First-principles data

r²SCAN+rVV10 run on C4H5CdN2O4P [P21/c] finished: volume = 10.6 Å³/atom; vs experiment: volume 11.02 Å³/atom (293 K, diffraction)
r²SCAN+rVV10 run on hexagonal NH₄F finished: volume = 10.0 Å³/atom; vs experiment: volume 10.17 Å³/atom (diffraction)